{"formula": "Ba2SrPbPt2O6", "sg": "Cm", "xc": "HSE06", "volume [Å^3/atom]": 16.5}
{"formula": "SrBi2O4", "sg": "C2/m", "case": "ε_biax = -1.5% in the (100) plane", "xc": "PET-OMAD-S+D3(BJ) (machine-learned potential)", "frequency of the lowest Γ-point optical mode (negative values denote imaginary frequencies) [1/cm]": 41.59}
{"formula": "ZrRuFeSn", "sg": "F-43m", "xc": "rMS-RPBEl", "formation energy [eV per atom]": -0.45}
{"formula": "BaMgCu2", "sg": "R-3m", "case": "on the lattice of BaMgAu2", "xc": "HSE12s", "average DOS within approximately ±0.2 eV of the Fermi level [states/eV per atom]": 0.502, "Fermi velocity averaged over the Fermi surface [10⁵ m/s]": 6.302}
{"formula": "ordered MgSe0.125Te0.875", "sg": "P3m1", "xc": "r2SCAN", "computed band gap Eg [eV]": 2.71}
{"formula": "NaAlTe2", "sg": "I-42d", "xc": "r2SCAN", "frequency of the lowest Γ-point optical mode (negative values denote imaginary frequencies) [1/cm]": 40.31}
{"formula": "ZrHfNbN3", "sg": "P3m1", "xc": "r2SCAN", "volume [Å^3/atom]": 11.5}
{"formula": "ordered ZnS0.6Te0.4", "sg": "C2", "xc": "DSH", "computed direct band gap [eV]": 2.877}
{"formula": "KNaLiVTe4", "sg": "I-4", "xc": "WC", "volume [Å^3/atom]": 33.2}
{"formula": "Mg3Co4Si4", "sg": "I-43m", "xc": "MS2", "average DOS within approximately ±0.4 eV of the Fermi level [states/eV per atom]": 0.421}
{"formula": "CsKAuP", "sg": "P21/m", "xc": "PBEsol", "Debye temperature from elastic wave velocities [K]": 135.8}
{"formula": "ordered In0.75Al0.25As", "sg": "R3m", "xc": "PBEsol", "volume [Å^3/atom]": 26.8}
{"formula": "Nb5Ag", "sg": "Cmmm", "xc": "MACE-MPA-0 (machine-learned potential)", "arithmetic mean of the Voigt and Reuss shear moduli [GPa]": 39.78, "E_Hill [GPa]": 109.9, "Voigt-Reuss-Hill Poisson ratio ν_VRH": 0.381, "longitudinal sound velocity vl (polycrystalline) [km s⁻¹]": 4.862, "shear sound speed (polycrystalline) [km s⁻¹]": 2.130, "Debye temperature from elastic wave velocities [K]": 272.9}
{"formula": "BeCdGeS2O2", "sg": "C2", "xc": "r2SCAN", "electron band mass [m0]": 0.27}
{"formula": "Mn2RhIn", "sg": "F-43m", "case": "on the lattice of Mn2CoIn", "xc": "HSE06", "computed band gap Eg [eV]": 0.00}
{"formula": "alpha-Ga2O3", "sg": "R-3c", "case": "under uniaxial strain of +1.5% in the [1-100] direction", "xc": "mBEEF", "volume [Å^3/atom]": 9.8, "experiment": "unstrained Ga2O3 (C2/m): volume = 10.44 Å³/atom (273 K, diffraction)"}
{"formula": "Ca2BiBr", "sg": "R-3m", "xc": "PBEsol", "remark": "without LO-TO splitting", "highest Γ-point phonon frequency [1/cm]": 196}
{"formula": "HfZnCuAl", "sg": "F-43m", "xc": "MACE-MPA-0 (machine-learned potential)", "bulk modulus B0 [GPa]": 116}
{"formula": "YScCu2Te4", "sg": "P2/m", "xc": "PBEsol", "bulk modulus B0 [GPa]": 48}
{"formula": "Te4As3PI4", "sg": "P3m1", "case": "under uniaxial strain of +2.4% in the [1-100] direction", "xc": "HSE06+D3(BJ)", "computed band gap Eg [eV]": 1.28}
{"formula": "CaSiF6", "sg": "R-3", "xc": "PET-MAD-S 1.6 (machine-learned potential)", "remark": "without LO-TO splitting", "highest Γ-point phonon frequency [1/cm]": 706}
{"formula": "ordered CsNa0.5Li0.5ZnSe2", "sg": "C222", "xc": "PET-OMat-S (machine-learned potential)", "remark": "without LO-TO splitting", "highest Γ-point phonon frequency [1/cm]": 361}
{"formula": "WIr2Cu", "sg": "I4/mmm", "xc": "PET-OMat-S (machine-learned potential)", "formation energy [eV per atom]": -0.17}
{"formula": "monoclinic Ga2S3", "sg": "Cc", "xc": "PBEsol", "relative permittivity εr (electronic contribution, averaged over directions)": 6.292, "directionally averaged long-wavelength refractive index": 2.508, "experiment": "Ga2S3 (γ, F-43m): electronic permittivity = 5.8 (298 K, infrared reflectivity)"}